When MgZrIrAl (No. 216) is calculated with vdW-DF3-opt1, the theoretical E_g is 0.92 eV. When the (100) surface of KSnBr3 (Cmcm) (8.6 Å film) is calculated with HISS (remark: doubtful: it includes the strain energy of another functional's geometry), the E_surf is 0.12 J m⁻². When hafnium at the niobium position (Hf_{Nb}) in NbMo (No. 221) (25% Hf substitution) is calculated with vdW-DF-C09, the N(E) within ~0.4 eV of E_F is 0.976 states/eV per atom. When a neutral aluminum vacancy defect (v_{Al}) (next to 4 Ag and 8 Al) in TiAgAl2 (No. 99) (32-atom supercell) is calculated with PBEsol, the N(E) within ~0.4 eV of E_F is 0.576 states/eV per atom. We ran r2SCAN+rVV10 on HfNi15Mn16 (No. 225) and found that its N(E) within ~0.4 eV of E_F is 0.479 states/eV per atom, its spin polarization near E_F is -30.32 % and its largest atomic spin magnetic moment is 3.818 μB. When La2NiAu2(010) surface (No. 12) (slab thickness = 8.0 Å) is calculated with vdW-DF3-opt2, the N(E) within ~0.2 eV of E_F is 0.699 states/eV per atom. We ran r2SCAN on a neutral antimony antisite on the scandium site (Sb_{Sc}) in K2ScSbTe4 (No. 10) (32-atom supercell) and found that its average outward movement of the atoms coordinating the defect site is 0.099 Å and its maximum atomic displacement in the host lattice is 0.107 Å. When Ir substituting for Ni in Ni3C (R-3c) (1 in 24) is calculated with GAM (remark: doubtful: it includes the strain energy of another functional's geometry), the substitution energy E_sub is 0.20 eV. We ran HSE06 on MgIn2S2Te2 (No. 5) and found that its theoretical E_g is 1.94 eV. When HfP2O6F2 (P-3m1) is calculated with HSE06+D3, the atomic volume is 13.9 Å3/atom. We ran PBEsol+D3(BJ) on a neutral hydrogen vacancy defect (v_{H}) (site 4 of 4) in α′-AlH3 (72-atom supercell) and found that its theoretical width of the largest electronic gap close to E_F is 1.438 eV and its theoretical occupied-unoccupied gap is 0.625 eV. Experiment gives undoped AlH3 (R-3c) an optical gap of 3.72 eV (powder, UV-vis diffuse reflectance absorption edge). When a film, in (100) orientation, of Ni2AuGa (film thickness ~9 Å, plane indexed on the ordered lattice, Co replacing the outermost Ni atoms) is calculated with HSE06, the net spin moment is 0.45 μ_B/atom. When Ta2V (No. 123) is calculated with r2SCAN+D3(BJ)-ATM, the N(E) within ~0.4 eV of E_F is 1.408 states/eV per atom. When V2AlN(11-20) surface (No. 194) (slab thickness = 4.3 Å) is calculated with HSEsol, the theoretical E_g is 0.00 eV. We ran r2SCAN+SOC on ScRhAu2(100) surface (No. 119) (slab thickness = 8.1 Å) and found that its WF is 4.18 eV. We ran rVV10 on a film, in (111) orientation, of Pd2Ni6N (around 8 Å in thickness, indices relative to the ordered structure's axes) and found that its N(E) within ~0.2 eV of E_F is 1.412 states/eV per atom. When lanthanum at the strontium position (La_{Sr}) (site 3 of 5) in ordered Sr1.25Ca0.75Si (No. 6) (site fraction 1/10) is calculated with HSE06, the theoretical width of the largest electronic gap close to E_F is 0.650 eV and the theoretical occupied-unoccupied gap is 0.000 eV. We ran HSE06 on CsK4H5 (C2/m) and found that its enthalpy of formation is -0.20 eV/atom. We ran OFR2 on Pd7Sn (Fm-3m) and found that its N(E) within ~0.4 eV of E_F is 1.106 states/eV per atom. When germanium at the aluminum position (Ge_{Al}) in LaAg3Al (No. 107) (site fraction 1/5) is calculated with r2SCAN+SOC, the N(E) within ~0.4 eV of E_F is 0.601 states/eV per atom. We ran r2SCAN on a neutral zirconium antisite on the molybdenum site (Zr_{Mo}) (site 3 of 3) in Zr2TiMo3N6 (No. 149) (36-atom supercell) and found that its average outward movement of the atoms coordinating the defect site is 0.024 Å and its maximum atomic displacement in the host lattice is 0.060 Å. We ran PET-OMat-S (machine-learned potential) on VWRu (No. 129) and found that its enthalpy of formation is -0.08 eV/atom. When MnCu2Zn6(100) surface (No. 12) (slab thickness = 10.5 Å) is calculated with r2SCAN+rVV10 (remark: not the ground state), the N(E) within ~0.2 eV of E_F is 0.382 states/eV per atom, the spin polarization near E_F is -12.26 % and the largest atomic spin magnetic moment is 3.800 μB. When a neutral iridium antisite on the chromium site (Ir_{Cr}) (site 2 of 2) in CrIr2 (No. 189) (27-atom supercell) is calculated with r2SCAN+rVV10, the N(E) within ~0.4 eV of E_F is 0.882 states/eV per atom. We ran HSE06 on HfAu5(010) surface (No. 65) (slab thickness = 12.0 Å) and found that its theoretical E_g is 0.00 eV. We ran HSE06 on a neutral Bi vacancy (11-fold site) in Mg8Pt2Bi3 (Cmmm) (26-atom cell, from the pure elements) (remark: doubtful: it includes the strain energy of another functional's geometry) and found that its defect formation enthalpy ΔH_f is 1.06 eV. When hydrogen at the oxygen position (H_{O}) in rhombohedral LaGaO3 (site fraction 1/18) is calculated with PBEsol, the substitution energy E_sub is 5.36 eV. We ran MACE-MPA-0 (machine-learned potential) on a neutral hafnium vacancy defect (v_{Hf}) in HfIrIn (No. 189) (relative to the pure elements, supercell of 27 atoms) and found that its defect formation enthalpy ΔH_f is 2.61 eV. When NbRhNi2(001) surface (No. 59) (slab thickness = 4.6 Å) is calculated with HSE06, the N(E) within ~0.2 eV of E_F is 0.477 states/eV per atom. When the (110) surface of LiMgPdSn (F-43m) (6.8 Å film) is calculated with PBEsol, the WF is 4.00 eV. We ran r2SCAN on TaCo4Al3(100) surface (No. 139) (slab thickness = 6.1 Å) and found that its E_surf is 2.39 J m⁻². We ran PET-OMAD-S+D3(BJ) (machine-learned potential) on an ultrathin sheet of BiAs3S6 (No. 11) (2 ML) and found that its cleavage energy is 0.92 J m⁻².